Cr3Fe9O16 (space group Pmm2) by PBE+U => formation energy -1.7 eV/atom
matlockite-type CaFI by PET-MAD-S 1.6 (machine-learned potential) => formation energy -3.2 eV/atom
BiPb2TaO6 (space group Fm-3m) by DFT (PBE) => m_e* 0.33 m_0
HgZnSeTe (space group P3m1), -1.5% biaxial strain in the (11-20) plane by DFT (PBEsol) => energy relative to the unstrained structure 3.291 meV/atom, mean in-plane stress σ_∥ (positive = tensile) -1.190 GPa
4H-SiC (space group P63mc), at 7.5 GPa by DFT (PBE) => calculated bandgap 2.2 eV; vs observed: SiC (4H polytype, P63mc) at ambient pressure: band gap = 3.26 eV
LaY2LuO6 (space group Cm), +1.5% biaxial strain in the (100) plane by DFT (PBE) => longest center-to-vertex distance in the O coordination polyhedron 2.556 Å, strain perpendicular to the (100) plane -1.626 %
Cu2MnTlF7 (space group C2/c) by r2SCAN meta-GGA => net magnetic moment μ 0.0 Bohr magnetons per atom
GeSiO4 (space group Cmmm), +1.6% uniaxial strain along [100], other dimensions held by DFT (PBEsol) => lowest zone-center optical phonon frequency (negative if imaginary) 188.8 1/cm, relative permittivity ε_r (electronic contribution, averaged over directions) 3.921
Hg3SeTe2 (space group I-4m2) by DFT (PBEsol) => K_0 45 GPa
GaS (space group P6_3/mmc), started as wurtzite by PBE+D3(BJ) => volume per atom 21 A^3/atom
Ca2BiNbO6 (space group Amm2) by MACE-MPA-0 (machine-learned potential) => volume per atom 22 A^3/atom
NbTi5C2N2 (space group C2), -2% biaxial strain in the (001) plane by GFN1-xTB (tight binding) => energy relative to the unstrained structure 9.976 meV/atom, mean in-plane stress σ_∥ (positive = tensile) -7.552 GPa
In7AlN8 (space group Pm), +1% biaxial strain in the (001) plane, other dimensions held by DFT (PBE) => energy relative to the unstrained structure 2.634 meV/atom, mean in-plane stress σ_∥ (positive = tensile) 2.906 GPa
Hf5Nb3C8 (space group P4/mmm), P4/mmm order with 50% unlike pairs by DFT (PBEsol) => volume per atom 12 A^3/atom
fcc Ni by r2SCAN meta-GGA => K_0 221 GPa; vs observed: bulk modulus = 180 GPa (fcc)
cubic BaTiO3 (space group Pm-3m), -1% uniaxial strain along [001] by PBEsol+U (remark: doubtful) => hole effective mass (harmonic mean over directions) 1.058 m_0